Calculated properties

Within DFT-PBEsol, the (11-20) surface of FePt (space group R-3m) (8.1 Å film) is found to have a mean density of states in a window of roughly ±0.2 eV centred on E$_F$ of 0.908 states/eV per atom, a spin polarisation of the electronic states near the Fermi level of -55.67 % and a largest local spin magnetic moment μ$_{spin}$ of 3.055 μ_B.
Within DFT-HSE06, Se at the As position in B3 AlAs (1 in every 16 substituted) is found to have a calculated widest DOS gap near the Fermi level E$_F$ of 1.968 eV and a calculated energy separation between the highest filled and lowest empty states of 0.000 eV. Measurements on undoped AlAs (F-43m) find a band gap of 2.16 eV (298 K).
A neutral Ni vacancy defect in KNi$_2$Se$_2$ (space group No. 139) (25-atom supercell, referenced to the pure elements) was studied in DFT-r2SCAN, where its formation energy equals 0.1 eV.
The (10-11) surface of AuInSn (space group R-3m) (8.0 Å film) was studied in DFT-PBEsol, where its vacuum work function equals 4.2 eV.
Within PBE+D3(BJ), Cu2TeSe (space group P3m1) is found to have a calculated band gap E$_g$ of 0.0 eV.
Ga substituting for Si (site 3 of 5) in Si5C2Ge3 (space group Cm) (1 in 15) was studied in DFT-PBE, where its mean density of states in a window of roughly ±0.4 eV centred on E$_F$ equals 0.154 states/eV per atom.
A freestanding sheet of rhombohedral GeSe (1 layer thick) was studied in rev-vdW-DF2 (remark: doubtful), where its CBM depth below vacuum equals 4.0 eV. As measured, GeSe (Pnma) has an electron affinity of 4.27 eV (ionisation energy less the band gap).
A sheet of GeSb2S2Te2 (space group R3m) (1 layer) was studied in DFT (LDA) (remark: doubtful), where its CBM depth below vacuum equals 5.7 eV.
Within DFT-PBEsol, BaAlBTiO$_6$ (space group No. 146) is found to have a CBM effective mass of 1.97 m0.
Within DFT-r2SCAN, ZrSn$_3$AsTe$_7$ (space group No. 166) (middle pair) (remark: doubtful: it includes the strain energy of another functional's geometry) is found to have an energy change ΔE on forming the pair from isolated defects of 0.020 eV.
Within DFT-PBE, MgMnGe (space group No. 129) is found to have a net magnetic moment μ of 0.7 Bohr magnetons per atom.
orthorhombic PdS$_2$ (space group No. 61) was studied in rev-vdW-DF2, where its average volume per atom equals 19 Å³ per atom. As measured, it has a volume of 18.99 Å³/atom (diffraction).